First-principles data

triclinic RbCu2P2S6 (P-1, #2)
functional: r2SCAN+rVV10 shifted to the HSE06 gap
RI (long-wavelength limit): 3.22
clamped-ion dielectric permittivity ε(∞): 10.4
refractive index at a wavelength of 589 nm: 2.03
birefringence Δn at long wavelengths: 1.354
optical anisotropy Δn (589 nm): 0.224
absorption threshold for vertical transitions at α = 1 μm⁻¹: 0.61 eV

YMoN3 (C2/c)
functional: r2SCAN shifted to the HSE06 gap
RI (long-wavelength limit): 2.68
clamped-ion dielectric permittivity ε(∞): 7.18
refractive index at a wavelength of 589 nm: 2.89
birefringence Δn at long wavelengths: 0.160
optical anisotropy Δn (589 nm): 0.182
Abbe number (νd): 9.7

triclinic C9H14GdN3O10 (P-1, #2)
functional: r2SCAN+rVV10 shifted to the HSE06 gap
RI (long-wavelength limit): 1.63
clamped-ion dielectric permittivity ε(∞): 2.66
refractive index at a wavelength of 589 nm: 1.65
birefringence Δn at long wavelengths: 0.130
optical anisotropy Δn (589 nm): 0.138
Abbe number (νd): 53

NaCu3ZrTe4 (P-43m)
functional: r2SCAN+rVV10 shifted to the HSE06 gap
RI (long-wavelength limit): 2.65
clamped-ion dielectric permittivity ε(∞): 7.04
refractive index at a wavelength of 589 nm: 2.95
absorption threshold for vertical transitions at α = 1 μm⁻¹: 2.80 eV
theoretical E_onset − Eg: 0.46 eV
absorption threshold for vertical transitions at α = 10 μm⁻¹: 3.04 eV

monoclinic K2MoI4Cl2 (C2/m, #12)
functional: r2SCAN+U+rVV10 shifted to the HSE06 gap
RI (long-wavelength limit): 2.27
clamped-ion dielectric permittivity ε(∞): 5.16
refractive index at a wavelength of 589 nm: 2.02
birefringence Δn at long wavelengths: 0.105
optical anisotropy Δn (589 nm): 0.378
absorption threshold for vertical transitions at α = 1 μm⁻¹: 1.03 eV

matteuccite (NaHSO4·H2O)
functional: r2SCAN shifted to the HSE06 gap
RI (long-wavelength limit): 1.49
clamped-ion dielectric permittivity ε(∞): 2.22
refractive index at a wavelength of 589 nm: 1.50
birefringence Δn at long wavelengths: 0.040
optical anisotropy Δn (589 nm): 0.041
Abbe number (νd): 86
measured: refractive index 1.43 (at 589 nm, least principal value)

monoclinic KSbP2S6 (P2_1, #4)
functional: r2SCAN shifted to the HSE06 gap
RI (long-wavelength limit): 2.37
clamped-ion dielectric permittivity ε(∞): 5.62
refractive index at a wavelength of 589 nm: 2.52
birefringence Δn at long wavelengths: 0.181
optical anisotropy Δn (589 nm): 0.213
Abbe number (νd): 12

cubic Na3TcF8 (Pm-3m, #221)
functional: r2SCAN shifted to the HSE06 gap
RI (long-wavelength limit): 1.61
clamped-ion dielectric permittivity ε(∞): 2.61
refractive index at a wavelength of 589 nm: 1.64
Abbe number (νd): 34
absorption threshold for vertical transitions at α = 1 μm⁻¹: 4.25 eV
theoretical E_onset − Eg: 0.01 eV

orthorhombic GeTe2F12 (Pnnm, #58)
functional: r2SCAN shifted to the HSE06 gap
RI (long-wavelength limit): 1.51
clamped-ion dielectric permittivity ε(∞): 2.28
refractive index at a wavelength of 589 nm: 1.53
birefringence Δn at long wavelengths: 0.068
optical anisotropy Δn (589 nm): 0.074
Abbe number (νd): 48

orthorhombic SnGe2TeSe2 (Cmc2_1, #36)
functional: r2SCAN+rVV10 shifted to the HSE06 gap
RI (long-wavelength limit): 5.06
clamped-ion dielectric permittivity ε(∞): 25.6
refractive index at a wavelength of 589 nm: 3.82
birefringence Δn at long wavelengths: 0.327
optical anisotropy Δn (589 nm): 1.959
absorption threshold for vertical transitions at α = 1 μm⁻¹: 0.86 eV

rhombohedral Ca2Pd3O8 (R-3m, #166)
functional: r2SCAN shifted to the HSE06 gap
RI (long-wavelength limit): 2.39
clamped-ion dielectric permittivity ε(∞): 5.71
refractive index at a wavelength of 589 nm: 2.53
birefringence Δn at long wavelengths: 0.229
optical anisotropy Δn (589 nm): 0.256
Abbe number (νd): 12

monoclinic PrMoO4 (C2/c, #15)
functional: r2SCAN+U shifted to the HSE06 gap
RI (long-wavelength limit): 2.24
clamped-ion dielectric permittivity ε(∞): 5.02
refractive index at a wavelength of 589 nm: 2.35
birefringence Δn at long wavelengths: 0.107
optical anisotropy Δn (589 nm): 0.112
absorption threshold for vertical transitions at α = 1 μm⁻¹: 2.21 eV

monoclinic Ca4Si2O7F2 (P2_1/c, #14)
functional: r2SCAN shifted to the HSE06 gap
RI (long-wavelength limit): 1.61
clamped-ion dielectric permittivity ε(∞): 2.59
refractive index at a wavelength of 589 nm: 1.62
birefringence Δn at long wavelengths: 0.009
optical anisotropy Δn (589 nm): 0.010
Abbe number (νd): 67
measured: refractive index 1.595 (cuspidine, at 589 nm, single listed index)

LaTaN3 (Cm)
functional: r2SCAN shifted to the HSE06 gap
RI (long-wavelength limit): 2.89
clamped-ion dielectric permittivity ε(∞): 8.36
refractive index at a wavelength of 589 nm: 3.20
birefringence Δn at long wavelengths: 0.099
optical anisotropy Δn (589 nm): 0.112
absorption threshold for vertical transitions at α = 1 μm⁻¹: 2.43 eV

monoclinic Sr2GeTe2S2 (P2_1/m, #11)
functional: r2SCAN+rVV10 shifted to the HSE06 gap
RI (long-wavelength limit): 2.60
clamped-ion dielectric permittivity ε(∞): 6.77
refractive index at a wavelength of 589 nm: 3.01
birefringence Δn at long wavelengths: 0.369
optical anisotropy Δn (589 nm): 0.903
absorption threshold for vertical transitions at α = 1 μm⁻¹: 1.95 eV

orthorhombic GdCdTiSbO7 (Imma, #74)
functional: r2SCAN shifted to the HSE06 gap
RI (long-wavelength limit): 2.08
clamped-ion dielectric permittivity ε(∞): 4.31
refractive index at a wavelength of 589 nm: 2.13
birefringence Δn at long wavelengths: 0.031
optical anisotropy Δn (589 nm): 0.035
Abbe number (νd): 29

monoclinic C8H4KNO2 (P2_1/c, #14)
functional: r2SCAN+rVV10 shifted to the HSE06 gap
RI (long-wavelength limit): 1.81
clamped-ion dielectric permittivity ε(∞): 3.27
refractive index at a wavelength of 589 nm: 1.87
birefringence Δn at long wavelengths: 0.427
optical anisotropy Δn (589 nm): 0.482
Abbe number (νd): 18

CH6BeCl3P (Pc)
functional: r2SCAN+rVV10 shifted to the HSE06 gap
RI (long-wavelength limit): 1.67
clamped-ion dielectric permittivity ε(∞): 2.79
refractive index at a wavelength of 589 nm: 1.69
birefringence Δn at long wavelengths: 0.011
optical anisotropy Δn (589 nm): 0.011
Abbe number (νd): 49

C12H15Cl2NO2S (Cc)
functional: r2SCAN+rVV10 shifted to the HSE06 gap
RI (long-wavelength limit): 1.70
clamped-ion dielectric permittivity ε(∞): 2.89
refractive index at a wavelength of 589 nm: 1.73
birefringence Δn at long wavelengths: 0.021
optical anisotropy Δn (589 nm): 0.026
Abbe number (νd): 30

CePtH5 (Imm2)
functional: r2SCAN shifted to the HSE06 gap
RI (long-wavelength limit): 3.48
clamped-ion dielectric permittivity ε(∞): 12.1
refractive index at a wavelength of 589 nm: 2.61
birefringence Δn at long wavelengths: 1.198
optical anisotropy Δn (589 nm): 0.614
absorption threshold for vertical transitions at α = 1 μm⁻¹: 0.67 eV

triclinic C11H9ClN4O4 (P-1, #2)
functional: r2SCAN+rVV10 shifted to the HSE06 gap
RI (long-wavelength limit): 1.81
clamped-ion dielectric permittivity ε(∞): 3.29
refractive index at a wavelength of 589 nm: 1.88
birefringence Δn at long wavelengths: 0.362
optical anisotropy Δn (589 nm): 0.433
Abbe number (νd): 15

AgVO2(SeO3) (Pbcm)
functional: r2SCAN shifted to the HSE06 gap
RI (long-wavelength limit): 2.23
clamped-ion dielectric permittivity ε(∞): 4.97
refractive index at a wavelength of 589 nm: 2.47
birefringence Δn at long wavelengths: 0.255
optical anisotropy Δn (589 nm): 0.584
absorption threshold for vertical transitions at α = 1 μm⁻¹: 1.88 eV

TlHSO4 (P21/m)
functional: r2SCAN shifted to the HSE06 gap
RI (long-wavelength limit): 1.74
clamped-ion dielectric permittivity ε(∞): 3.01
refractive index at a wavelength of 589 nm: 1.76
birefringence Δn at long wavelengths: 0.056
optical anisotropy Δn (589 nm): 0.056
Abbe number (νd): 45
measured: TlHSO4 (α): refractive index 1.702 (at 589 nm, greatest principal value)

monoclinic Na2PmErTe4 (P2/m, #10)
functional: r2SCAN+rVV10 shifted to the HSE06 gap
RI (long-wavelength limit): 2.64
clamped-ion dielectric permittivity ε(∞): 6.96
refractive index at a wavelength of 589 nm: 3.00
birefringence Δn at long wavelengths: 0.182
optical anisotropy Δn (589 nm): 0.340
absorption threshold for vertical transitions at α = 1 μm⁻¹: 2.70 eV